trigonal Ba1 O8 P2 V2 (#147)
functional: PBE+U
highest spin moment of any atom: 2.710 μ_B

Ge1 S1 Se1 Sn1, sheet, in-plane strain: +2%, biaxial
functional: PW91
remark: doubtful
electron affinity (EA): 3.94 eV

tetragonal HfNiSi2 (hafnium nickel silicide) (#123)
functional: PET-OMat-S (machine-learned potential)
frequency of the lowest Γ-point optical mode (negative values denote imaginary frequencies): -84.62 cm^-1

cubic strontium titanate (#221)
functional: GW (G₀W₀@LDA)
calculated band gap: 3.27 eV
experimental value: band gap = 3.2 eV (bulk)

rhombohedral CdZnSn2O6 (cadmium zinc tin oxide) (#146), +1.5% (10-10) biaxial strain
functional: DFT-LDA
remark: doubtful
reciprocal of the direction-averaged inverse hole effective mass: 2.465 m_0
strain energy: 3.358 meV/atom

cubic sodium manganese trifluoride (NaMnF3) (#221)
functional: PET-OMat-S (machine-learned potential)
Debye temperature (elastic): 381.4 K

rhombohedral Al2 P1 Sb1 (#160)
functional: r2SCAN meta-GGA
frequency of the lowest Γ-point optical mode (negative values denote imaginary frequencies): 80.48 cm^-1

hexagonal ScReC2 (scandium rhenium carbide) (#194)
functional: DFT (PBEsol)
volume: 10.6 Å³ per atom

wurtzite AlSb (P63mc), +2.4% biaxial strain in the (11-20) plane
functional: GLLB-SC
calculated lowest direct band-gap energy E_dir: 1.699 eV
experimental value: unstrained AlSb (sphalerite, F-43m): smallest direct gap = 2.38 eV

rhombohedral Sc2RuBiO6 (scandium ruthenium bismuth oxide) (#146)
functional: SevenNet-0 (machine-learned potential)
volume: 12.7 Å³ per atom

monoclinic Ge8 S3 Se5 (#12)
functional: PET-OMat-S (machine-learned potential)
shear modulus (VRH average): 33.24 GPa
E_VRH: 83.38 GPa
Poisson's ratio (Hill): 0.254
polycrystalline P-wave velocity: 4.442 km/s
polycrystalline shear wave velocity: 2.550 km/s
Debye temperature (elastic): 302.0 K

orthorhombic MoCoB (molybdenum cobalt boride) (#62), -1% (010) biaxial strain
functional: LAK
volume: 10.3 Å³ per atom
experimental value: unstrained MoCoB (Pnma): volume = 10.39 Å³/atom (diffraction)

tetragonal In2AlP3 (indium aluminum phosphide) (#119)
functional: DFT (PBE)
theoretical density: 3.967 g/cm3
average nearest-neighbor distance: 2.487 Å
lattice parameter a: 4.099 Å
c-axis lattice parameter: 17.41 Å
⟨d⟩ from the P site to its 4 NNs: 2.513 Å

orthorhombic Cu6AlGe (copper aluminum germanide) (#25), +2% (100) biaxial strain
functional: DFT (PBEsol)
volume: 12.4 Å³ per atom

trigonal Hf1 O6 Si1 Zr1 (#156)
functional: DFT (PBEsol)
calculated lowest direct band-gap energy E_dir: 2.393 eV

PHF2 (P212121), +1% biaxial strain in the (001) plane
functional: rev-vdW-DF2
volume: 13.6 Å³ per atom

MgZnSn4O10 (Amm2), +2% biaxial strain in the (001) plane, other dimensions held
functional: r2SCAN meta-GGA
strain energy: 10.29 meV/atom
direction-averaged in-plane stress σip (positive for tension): 6.426 GPa

cubic SrCaSn2O6 (strontium calcium tin oxide) (#225), P = 2.5 GPa
functional: HSE06 hybrid DFT
calculated lowest direct band-gap energy E_dir: 3.610 eV

rock salt tin telluride (#225)
functional: r2SCAN meta-GGA
polycrystalline P-wave velocity: 3.640 km/s
polycrystalline shear wave velocity: 2.178 km/s
Debye temperature (elastic): 225.1 K
experimental value: longitudinal speed of sound = 3005 m/s, or 3.005 km/s, transverse speed of sound = 1838 m/s, Debye temperature = 140 K (cubic)

Fe4Co3Pt (Cmmm), -1% uniaxial strain along [010]
functional: DFT (PBEsol)
net spin moment: 2.00 μ_B/atom

rhombohedral MgHfSb2 (magnesium hafnium antimonide) (#166)
functional: r²SCAN+rVV10
volume: 25.2 Å³ per atom

rhombohedral Ge1 N8 Si5 (#166)
functional: WC
remark: doubtful: it includes the strain energy of another functional's geometry
formation energy: -0.93 eV atom⁻¹

tetragonal F1 Pb2 Sb1 (#123)
functional: HSE06 hybrid DFT
calculated band gap: 0.00 eV

tiemannite (mercury selenide), -0.75% (001) biaxial strain
functional: PET-OMAD-S (machine-learned potential)
frequency of the lowest Γ-point optical mode (negative values denote imaginary frequencies): 124.9 cm^-1

WTi3Te8 (P-6m2)
functional: rVV10
single-crystal elastic constant C44: 8.21 GPa

Li2AuSb (F-43m)
functional: PET-OMat-S (machine-learned potential)
volume: 18.0 Å³ per atom
experimental value: volume = 16.71 Å³/atom (diffraction)

trigonal InGa3Al2N6 (indium gallium aluminum nitride) (#156)
functional: DFT (PBEsol)
calculated lowest direct band-gap energy E_dir: 1.087 eV

rhombohedral C1 N3 Zr4 (#166), -1.2% (0001) biaxial strain
functional: PET-OMat-S (machine-learned potential)
volume: 12.2 Å³ per atom

magnesium oxide (MgO), uniaxial strain ∥ [110]: +1.5%
functional: PBE+D3(BJ)
volume: 9.4 Å³ per atom
experimental value: unstrained MgO (Fm-3m): volume = 9.34 Å³/atom (diffraction)

CsCNS (Pnma), +2.4% shear strain between [010] and [001]
functional: DFT (PBEsol)
strain energy: 0.056 meV/atom
τ: 0.031 GPa

orthorhombic O10 P2 Ta1 V1 (#38)
functional: r2SCAN meta-GGA
reciprocal of the direction-averaged inverse hole effective mass: 1.253 m_0

SiGe (P63mc), -3% biaxial strain in the (0001) plane
functional: DFT-LDA
remark: doubtful: the gap is so narrow that the bands may be crossed or inverted
calculated lowest direct band-gap energy E_dir: 0.688 eV